ordered FeS0.5Se0.5 [P-6m2] by PET-OMAD-S (machine-learned potential) → cell volume per atom 13 A^3/atom
SnSi6Ge7 [R3], (0001) plane strained biaxially by +0.8% by PBEsol → lattice parameter a 10.61 Å, c-axis length 9.716 Å, density ρ 4.183 g/cm3, avg. NN distance r_NN 2.424 Å, d_min(Ge–first shell) 2.407 Å, d_max from Ge to its first coordination shell 2.618 Å
NaLiNb2O6 [R3] by PBE → lattice parameter a 5.323 Å, c-axis length 15.10 Å, density ρ 4.191 g/cm3, avg. NN distance r_NN 1.972 Å
AgZr2 [Cmmm] by LDA → calculated VBM–CBM gap 0.0 eV
V3CdN [Pm-3m] by SevenNet-0 (machine-learned potential) → cell volume per atom 13 A^3/atom
SnF2 [P4_2/mnm] by PBEsol (remark: doubtful) → density ρ 4.590 g/cm3; vs experimental value: SnF2 (C2/c): density = 4.85 g/cm³ (293 K)
ordered Si0.125Ge0.875 [P-43m], +2% equibiaxial strain in (110), other strain components zero by r²SCAN (remark: without LO-TO splitting) → top zone-centre optical mode 375 1/cm
β-ZrNCl, -4.5% equibiaxial strain in (0001), other strain components zero by r²SCAN+D3(BJ) → calculated VBM–CBM gap 2.1 eV; vs experimental value: unstrained ZrNCl (R-3m): band gap = 2.5 eV
Cu3Ag3Sn2 [Pm] by PBEsol → density ρ 9.027 g/cm3, avg. NN distance r_NN 2.592 Å, lattice parameter a 6.789 Å, cell parameter along the b axis 2.996 Å, c-axis length 6.802 Å, interaxial angle β in the conventional cell 91.65 deg
PbNbO3 [Pm-3m] by r²SCAN → N(E) within ~0.2 eV of E_F 0.365 states/eV per atom
Hg2ZnTe3 [C2], (100) plane strained biaxially by -1% by revPBE → calculated VBM–CBM gap 0.4 eV
Cu2O [Pn-3m], (111) plane strained biaxially by +2.4% by PBEsol → lowest zone-centre optic mode frequency (negative when imaginary) 58.25 1/cm
InScSi2O7 [C2] by PBE → cell volume per atom 12 A^3/atom
AuCuSn8 [C222], (100) plane strained biaxially by -2.4% by SevenNet-l3i5 (machine-learned potential) → cell volume per atom 25 A^3/atom
AgRh3Fe2O8 [R3m] by PBE+U → total magnetic moment per atom 0.0 μ_B/atom
Li2BiNbO6 [R3], [0001] axis strained uniaxially by +1.5% by LDA → conduction-band effective mass 0.76 m₀